Computed values

Within rev-vdW-DF2, half-Heusler HfNiSn (F-43m) is found to have a lattice constant a of 6.078 Å. When it is measured, a = 6.091 Å (powder XRD).
Cs2PdSe8 (I41/acd) (on the r2SCAN+rVV10 structure) was studied in G₀W₀@r2SCAN, plus r2SCAN's shift by spin-orbit coupling, where its calculated least direct gap equals 2.20 eV.
cubic Laves phase LaRh2 was studied in PBEsol, where its volume equals 18.1 Å³ per atom. When it is measured, the volume is 18.63 Å³/atom (diffraction).
columbite CaNb2O6 was studied in PBE+D3, where its lattice constant a equals 14.998 Å, its lattice constant b equals 5.799 Å and its lattice constant c equals 5.220 Å. When it is measured, a = 14.986, b = 5.748, c = 5.225 Å (powder, X-ray diffraction, on the paper's own axes).
Ag5IO6 (R-3c) was studied in r²SCAN, where its calculated band gap equals 0.31 eV. As measured, it has a band gap of 1.4 eV (optical).
Within revPBE, GdNi (Cmcm) is found to have a volume of 21.2 Å³ per atom. In experiments on it, the volume is 20.62 Å³/atom (diffraction).
Mg2Cu (Fddd) was studied in PET-OMat (a learned potential that was trained on PBE), at its own relaxed structure and not DFT's, where its formation energy equals -0.11 eV per atom. Experiment gives it a formation enthalpy of -28.8 kJ/mol, or -0.0995 eV/atom (298 K).
Li4GeS4 (Pnma) was studied in r²SCAN, where its lattice constant a equals 14.072 Å, its lattice constant b equals 7.750 Å and its lattice constant c equals 6.181 Å. In the lab, it shows a = 14.034, b = 7.755, c = 6.15 Å (diffraction, on the paper's own axes).